Nb4Bi5AgO18 (Cm) | hybrid DFT (HSE06) | calculated least direct gap 4.03 eV | density 7.78 g/cm³ | energy above competing phases 16 meV/atom
SnZnSbAs (Cc) | r²SCANh | calculated least direct gap 0.58 eV | density 5.63 g/cm³ | energy above competing phases 13 meV/atom
cubic AlLaO3 | hybrid DFT (HSE06) | calculated least direct gap 5.03 eV | density 6.59 g/cm³ | energy above competing phases -40 meV/atom [measured: AlLaO3 (perovskite, R-3c): band gap = 5.6 eV; AlLaO3 (pseudocubic perovskite, R-3c): density = 6.51 g/cm³ (single crystal, 298 K)]
Ag(C4H6N2S)(NO3) (P21) | hybrid DFT (HSE06) | calculated least direct gap 3.87 eV | calculated band gap with spin-orbit coupling 3.81 eV
Tl2SnAs2O6 (R-3m) | hybrid DFT (HSE06) | calculated least direct gap 3.44 eV
TlCaBr3 (Pnma) | DFT (r2SCAN) | calculated least direct gap 4.46 eV
Ga3SiCN3 (P3m1) | hybrid DFT (HSE06) | calculated least direct gap 3.46 eV | calculated band gap with spin-orbit coupling 3.45 eV
AlGa3O6 (P-1) | hybrid DFT (HSE06) | calculated least direct gap 4.72 eV [measured: Al0.5Ga1.5O3 (alloy, monoclinic beta, C2/m): band gap = 5.15 eV (film, XPS energy loss onset)]
beta-TiBa2O4 | hybrid DFT (HSE06) | calculated least direct gap 5.88 eV | calculated band gap with spin-orbit coupling 5.76 eV | density 5.15 g/cm³ | energy above competing phases -41 meV/atom [measured: density = 5.3 g/cm³ (pycnometric)]
CClF3 (Cmc21) | hybrid DFT (HSE06) | calculated least direct gap 8.40 eV
BiPbO2Cl (Cmcm) | hybrid DFT (HSE06) | calculated least direct gap 3.02 eV [measured: optical gap = 2.45 eV (at an unstated temperature, by diffuse reflectance, on a powder)]
MoTbB4 (Pbam) | hybrid DFT (HSE06) (remark: 4f levels left out) | calculated least direct gap 0.57 eV
orthorhombic FeHoO3 | hybrid DFT (HSE06) (remark: 4f levels left out) | calculated least direct gap 3.65 eV [measured: band gap = 2.07 eV (orthorhombic GdFeO3-type perovskite, powder, 300 K, UV-Vis-NIR absorption)]
Ca2Mg2As2O (I4/mmm) | hybrid DFT (HSE06) | calculated least direct gap 1.77 eV
spinel Sn3N4 | hybrid DFT (HSE06) | calculated least direct gap 1.71 eV | calculated band gap with spin-orbit coupling 1.71 eV [measured: band gap = 1.6 eV (powder, soft X-ray absorption and emission spectroscopy), band gap = 1.55 eV (γ, spinel)]
Ca2Ti2O5Cl2 (I4/mmm) | hybrid DFT (HSE06) | calculated least direct gap 4.37 eV
GaZnAgS3 (Cm) | DFT (r2SCAN) | calculated least direct gap 1.30 eV
hexagonal Tb(OH)3 (P63/m) | hybrid DFT (HSE06) (remark: 4f levels left out) | calculated least direct gap 5.49 eV | calculated band gap with spin-orbit coupling 5.47 eV
Bi2Sr5O2 (P4/mmm) | hybrid DFT (HSE06) | calculated least direct gap 1.19 eV | calculated band gap with spin-orbit coupling 0.63 eV
CdCu2GeTe3Se (Cm) | hybrid DFT (HSE06) | calculated least direct gap 0.73 eV | calculated band gap with spin-orbit coupling 0.56 eV | density 5.85 g/cm³ | energy above competing phases 10 meV/atom
MnAlSi (I4mm) | hybrid DFT (HSE06) | calculated least direct gap 2.32 eV
MgBa2Te3 (Pnma) | hybrid DFT (HSE06) | calculated least direct gap 2.24 eV
ZrCa2O4 (Pbam) | hybrid DFT (HSE06) | calculated least direct gap 5.47 eV
α-Al2S3 (P61), no spin | DFT (r2SCAN) | calculated least direct gap 3.48 eV [measured: Al2S3 (P61): band gap = 4.1 eV]
MgCu2SiSe3S (Pmn21) | hybrid DFT (HSE06) | calculated least direct gap 2.46 eV
In20LuLa11O48 (F222) | hybrid DFT (HSE06) | calculated least direct gap 3.64 eV | calculated band gap with spin-orbit coupling 3.64 eV | density 6.71 g/cm³ | energy above competing phases 38 meV/atom
10H-ZnS | hybrid DFT (HSE06) | calculated least direct gap 3.29 eV | density 4.05 g/cm³ | energy above competing phases -604 meV/atom [measured: ZnS (phase not stated): density = 4.08 g/cm³ (CVD); ZnS (zincblende, F-43m): band gap = 3.66 eV (300 K)]
half-Heusler TiPtGe (F-43m) | hybrid DFT (HSE06) | calculated least direct gap 2.55 eV | calculated band gap with spin-orbit coupling 1.52 eV
NdIO5 (C2/c) | hybrid DFT (HSE06) (remark: 4f levels left out) | calculated least direct gap 3.37 eV | calculated band gap with spin-orbit coupling 3.15 eV
In2GeS (I-42d) | hybrid DFT (HSE06) | calculated least direct gap 0.61 eV | calculated band gap with spin-orbit coupling 0.59 eV
Ti2HfO6 (C2/m) | hybrid DFT (HSE06) | calculated least direct gap 4.89 eV
Sr2Sn(OH)8 (P21/c) | hybrid DFT (HSE06) | calculated least direct gap 5.80 eV | density 3.78 g/cm³ | energy above competing phases -7 meV/atom